Simulation summary

compound	space group	system	functional	result	experiment
rock salt LiCl	Fm-3m, No. 225	pressurized to 5 GPa	PET-OMAD-S (machine-learned potential)	G_H 32.88 GPa; modulus of elasticity (Hill average) 82.80 GPa; elastic constant C11 107.7 GPa; elastic constant C12 32.10 GPa; elastic constant C44 29.97 GPa; ν_VRH 0.259	LiCl (B1, Fm-3m) at ambient pressure: C11 = 49.27 GPa (single crystal, 298 K, adiabatic); LiCl (Fm-3m) at ambient pressure: C12 = 23.8 GPa, C44 = 24.95 GPa (single crystal, 295 K); LiCl (NaCl structure, Fm-3m) at ambient pressure: Young's modulus = 47.97 GPa (polycrystal, 298 K, Voigt-Reuss-Hill average of single-crystal constants, from single-crystal elastic constants); LiCl (rock salt, Fm-3m) at ambient pressure: shear modulus = 20.04 GPa (300 K, Hill average of measured single-crystal constants, ultrasonic pulse), Poisson's ratio = 0.217 (300 K, Hill average of measured single-crystal constants, ultrasonic pulse)
zircon-type ScPO4	I41/amd, No. 141	-	DFT (PBEsol)	G_H 84.96 GPa; modulus of elasticity (Hill average) 217.9 GPa; elastic constant C11 291.5 GPa; elastic constant C12 44.29 GPa; elastic constant C13 120.2 GPa; elastic constant C33 403.1 GPa	-
O3-NaRhO2	-	-	DFT (PBEsol)	G_H 70.20 GPa; modulus of elasticity (Hill average) 178.4 GPa; elastic constant C11 283.1 GPa; elastic constant C12 92.25 GPa; elastic constant C13 74.52 GPa; elastic constant C33 162.7 GPa	-
ordered Sr0.75Ca0.25O	Pm-3m, No. 221	-	PET-OMAD-S (machine-learned potential)	G_H 61.25 GPa; modulus of elasticity (Hill average) 150.9 GPa; largest normal-mode wavenumber at the simulation cell's Brillouin-zone center 333.1 cm⁻¹; enthalpy of mixing ΔH_mix from the Fm-3m end members SrO and CaO 33.52 meV atom⁻¹; ν_VRH 0.232; v_L (polycrystal) 6.085 km/s	-
cubic NbC	-	-	PET-OMAD-S (machine-learned potential)	G_H 133.9 GPa; modulus of elasticity (Hill average) 343.7 GPa; elastic constant C11 535.1 GPa; elastic constant C12 129.5 GPa; elastic constant C44 100.8 GPa; ν_VRH 0.284	shear modulus = 182 GPa, Young's modulus = 580 GPa, C11 = 620 GPa (rock salt, single crystal), C12 = 200 GPa (rock salt, single crystal), C44 = 150 GPa (rock salt, single crystal), Poisson's ratio = 0.22 (experiment of Brown et al. 1966)
WMo2	I4/mmm, No. 139	-	PET-OMAD-S (machine-learned potential)	G_H 102.9 GPa; modulus of elasticity (Hill average) 274.3 GPa; elastic constant C11 435.1 GPa; elastic constant C12 191.5 GPa; elastic constant C13 190.7 GPa; elastic constant C33 436.5 GPa	-
RbYS2	R-3m, No. 166	(0001) biaxial strain, ε = -0.8%	DFT (PBEsol)	G_H 29.38 GPa; modulus of elasticity (Hill average) 73.31 GPa; elastic constant C11 93.15 GPa; elastic constant C12 26.48 GPa; elastic constant C13 27.41 GPa	-
NbMo	Pm-3m	-	SevenNet-l3i5 (machine-learned potential)	G_H 41.56 GPa; modulus of elasticity (Hill average) 117.3 GPa; elastic constant C11 283.8 GPa; elastic constant C12 187.8 GPa; elastic constant C44 37.74 GPa; ν_VRH 0.411	-
Heusler ScCu2In	Fm-3m, No. 225	-	PET-OMAD-S (machine-learned potential)	G_H 46.33 GPa; modulus of elasticity (Hill average) 120.6 GPa; elastic constant C11 132.5 GPa; elastic constant C12 85.58 GPa; elastic constant C44 72.90 GPa; ν_VRH 0.301	-
BeZn3Se4	P-43m, No. 215	-	PET-OMAD-S (machine-learned potential)	G_H 33.55 GPa; modulus of elasticity (Hill average) 85.85 GPa; largest normal-mode wavenumber at the simulation cell's Brillouin-zone center 462.6 cm⁻¹; enthalpy of mixing ΔH_mix from the F-43m end members ZnSe and BeSe 13.88 meV atom⁻¹; ν_VRH 0.280; v_L (polycrystal) 4.602 km/s	-
ordered Mg0.5Zn0.5S	P-4m2, No. 115	-	PET-OMAD-S (machine-learned potential)	G_H 23.00 GPa; modulus of elasticity (Hill average) 61.71 GPa; largest normal-mode wavenumber at the simulation cell's Brillouin-zone center 352.3 cm⁻¹; enthalpy of mixing ΔH_mix from the F-43m end members ZnS and MgS 13.52 meV atom⁻¹; ν_VRH 0.342; v_L (polycrystal) 5.588 km/s	-
ordered Cd0.5Zn0.5Te	P3m1, No. 156	-	PET-OMAD-S (machine-learned potential)	G_H 17.26 GPa; modulus of elasticity (Hill average) 45.66 GPa; elastic constant C11 64.52 GPa; elastic constant C12 33.59 GPa; elastic constant C13 26.45 GPa; elastic constant C33 85.59 GPa	-
HfAl2	P6/mmm, No. 191	-	PET-MAD-S 1.6 (machine-learned potential)	G_H 70.64 GPa; modulus of elasticity (Hill average) 176.7 GPa; elastic constant C11 199.5 GPa; elastic constant C12 91.14 GPa; elastic constant C13 66.69 GPa; elastic constant C33 216.2 GPa	-
B1 YS	-	-	PET-OMAD-S (machine-learned potential)	G_H 40.73 GPa; modulus of elasticity (Hill average) 107.1 GPa; elastic constant C11 244.8 GPa; elastic constant C12 21.95 GPa; elastic constant C44 17.50 GPa; ν_VRH 0.315	shear modulus = 48.88 GPa (single crystal, isotropic average of ultrasonic single-crystal elastic constants), Young's modulus = 125.5 GPa (single crystal, isotropic average of ultrasonic single-crystal elastic constants), C11 = 250 GPa, C12 = 20 GPa, C44 = 30 GPa, Poisson's ratio = 0.284 (NaCl type, polycrystal)
AlBN2	R3m, No. 160	(0001) biaxial strain, ε = -0.8%	DFT (PBEsol)	G_H 147.2 GPa; modulus of elasticity (Hill average) 372.8 GPa; elastic constant C11 466.8 GPa; elastic constant C12 178.3 GPa; elastic constant C13 105.4 GPa	-
B3 BeSe	-	-	PET-OMAD-S (machine-learned potential)	G_H 51.24 GPa; modulus of elasticity (Hill average) 125.4 GPa; elastic constant C11 124.1 GPa; elastic constant C12 51.63 GPa; elastic constant C44 64.61 GPa; ν_VRH 0.224	-
ferroelectric LiNbO3	-	pressurized to 16 GPa	PET-OMAD-S (machine-learned potential)	G_H 82.43 GPa; modulus of elasticity (Hill average) 212.8 GPa; elastic constant C11 275.2 GPa; elastic constant C12 116.2 GPa; elastic constant C13 117.3 GPa; elastic constant C33 270.8 GPa	LiNbO3 (R3c) at ambient pressure: shear modulus = 68 GPa, Young's modulus = 170 GPa, C12 = 54 GPa (single crystal, constant electric field), C13 = 75 GPa (single crystal), C33 = 245 GPa (single crystal, constant field); LiNbO3 (trigonal, R3c) at ambient pressure: C11 = 203 GPa (298 K)
delafossite CuInO2	-	pressurized to 1.5 GPa	DFT (PBEsol)	G_H 36.66 GPa; modulus of elasticity (Hill average) 101.3 GPa; elastic constant C11 186.3 GPa; elastic constant C12 83.31 GPa; elastic constant C13 116.9 GPa	-
rock-salt CsH	Fm-3m	-	PET-OMAD-S (machine-learned potential)	G_H 6.62 GPa; modulus of elasticity (Hill average) 16.06 GPa; elastic constant C11 24.29 GPa; elastic constant C12 1.84 GPa; elastic constant C44 4.58 GPa; largest normal-mode wavenumber at the simulation cell's Brillouin-zone center 518.3 cm⁻¹	-
Ta2WN3	P-62m, No. 189	-	MACE-MPA-0 (machine-learned potential)	G_H 76.43 GPa; modulus of elasticity (Hill average) 213.8 GPa; elastic constant C11 463.3 GPa; elastic constant C12 365.7 GPa; elastic constant C13 255.4 GPa; elastic constant C33 498.4 GPa	-
K2Mg2SbP	Imma, No. 74	-	DFT-LDA	G_H 17.78 GPa; modulus of elasticity (Hill average) 44.47 GPa; largest normal-mode wavenumber at the simulation cell's Brillouin-zone center 323.4 cm⁻¹; enthalpy of mixing ΔH_mix from the P4/nmm end members KMgSb and KMgP 19.1 meV atom⁻¹; ν_VRH 0.251; v_L (polycrystal) 4.298 km/s	-
B1 PbTe	-	-	DFT (PBEsol)	G_H 27.32 GPa; modulus of elasticity (Hill average) 68.18 GPa; elastic constant C11 126.5 GPa; elastic constant C12 4.31 GPa; elastic constant C44 14.85 GPa	shear modulus = 23.1 GPa, Young's modulus = 58 GPa, C11 = 105.3 GPa (single crystal, 300 K), C12 = 7.64 GPa (altaite, 298 K), C44 = 13.43 GPa (rock salt, 300 K)
AuAg2In	P-6m2, No. 187	-	r2SCAN meta-GGA	G_H 21.30 GPa; modulus of elasticity (Hill average) 59.23 GPa; elastic constant C11 106.7 GPa; elastic constant C12 77.05 GPa; elastic constant C13 77.12 GPa; elastic constant C33 140.8 GPa	-
ferroelectric NaNO2	-	-	DFT (PBEsol)	G_H 11.73 GPa; modulus of elasticity (Hill average) 30.70 GPa; ν_VRH 0.309; v_L (polycrystal) 4.428 km/s; polycrystalline shear wave velocity 2.327 km/s	-
Ga2AlP3	I-4m2, No. 119	-	DFT (PBEsol)	G_H 50.44 GPa; modulus of elasticity (Hill average) 126.4 GPa; elastic constant C11 162.4 GPa; elastic constant C12 31.93 GPa; elastic constant C13 61.97 GPa	-
ordered Sc0.5Al0.5N	P4/mmm, No. 123	-	PET-OMAD-S (machine-learned potential)	G_H 173.7 GPa; modulus of elasticity (Hill average) 407.2 GPa; elastic constant C11 475.1 GPa; elastic constant C12 45.45 GPa; elastic constant C13 110.7 GPa; elastic constant C33 380.1 GPa	-
antifluorite Li2S	Fm-3m	+4.5% shear strain between [110] and [001]	DFT (PBEsol)	G_H 33.43 GPa; modulus of elasticity (Hill average) 79.24 GPa; strain energy 3.250 meV atom⁻¹; shearing stress 1.532 GPa; ν_VRH 0.185	-
HfNbC2	P4/mmm, No. 123	-	PET-MAD-S 1.6 (machine-learned potential)	G_H 177.7 GPa; modulus of elasticity (Hill average) 431.7 GPa; elastic constant C11 489.3 GPa; elastic constant C12 177.0 GPa; elastic constant C13 88.81 GPa; elastic constant C33 580.8 GPa	-
rock-salt ZnO	Fm-3m	at 12 GPa	PET-OMAD-S (machine-learned potential)	G_H 84.82 GPa; modulus of elasticity (Hill average) 227.6 GPa; elastic constant C11 347.1 GPa; elastic constant C12 185.8 GPa; elastic constant C44 87.71 GPa; ν_VRH 0.342	ZnO (P63mc) at ambient pressure: shear modulus = 45.6 GPa (polycrystal, 298 K, density 5700 kg/m3, read from graph), Young's modulus = 122 GPa (single crystal), Poisson's ratio = 0.35
orthorhombic Ca2Si	-	-	PET-OMAD-S (machine-learned potential)	G_H 23.10 GPa; modulus of elasticity (Hill average) 57.41 GPa; ν_VRH 0.242; v_L (polycrystal) 5.484 km/s; polycrystalline shear wave velocity 3.198 km/s; Debye temperature derived from elastic moduli 354.1 K	-
delafossite YCuO2	R-3m, No. 166	-	PET-OMAD-S (machine-learned potential)	G_H 54.13 GPa; modulus of elasticity (Hill average) 141.7 GPa; elastic constant C11 195.4 GPa; elastic constant C12 56.94 GPa; elastic constant C13 88.97 GPa; elastic constant C33 285.4 GPa	-
Cu3TaS4	I-42m, No. 121	-	r2SCAN meta-GGA	G_H 23.02 GPa; modulus of elasticity (Hill average) 63.36 GPa; elastic constant C11 108.4 GPa; elastic constant C12 73.74 GPa; elastic constant C13 73.64 GPa	-